Calculated properties

Within r2SCAN+rVV10, CuNbSe2 [No. 186] is found to have a ΔEf of -0.71 eV atom⁻¹.
LuIrSn [No. 189] was studied in r2SCAN+rVV10, where its ΔEf equals -0.91 eV atom⁻¹.
Within optB86b-vdW, PbGeBr2Cl2 [No. 6] is found to have a ΔEf of -0.93 eV atom⁻¹.
MgBeW2N4 [No. 160] was studied in B3LYP, where its ΔEf equals -0.85 eV atom⁻¹.
Within r²SCAN, Sr2Cu2CoO2Se2 [I4/mmm] is found to have a ΔEf of -1.52 eV atom⁻¹.
Li3Hg [No. 194] was studied in PBE, where its ΔEf equals -0.28 eV atom⁻¹.
Within HSE06, Li4BeP2 [No. 160] is found to have a ΔEf of -0.63 eV atom⁻¹.
BiBr3 [No. 12] was studied in r2SCAN+D4, where its ΔEf equals -0.83 eV atom⁻¹. As measured, BiBr3 (P21/c) has a formation enthalpy of -276 kJ/mol (at 298 K).
CsSb3Te2 [No. 164] was studied in r2SCAN+rVV10, where its ΔEf equals -0.33 eV atom⁻¹.
Within r2SCAN+rVV10, PbSnTe2 [R-3m] is found to have a ΔEf of -0.38 eV atom⁻¹.
ZrV2H3 [No. 148] was studied in r²SCAN, where its ΔEf equals -0.35 eV atom⁻¹.
Within r²SCAN, Li3AlF6 [No. 12] is found to have a ΔEf of -3.43 eV atom⁻¹. As measured, Li3AlF6 (B) has a formation enthalpy of -808.7 kcal/mol (298 K).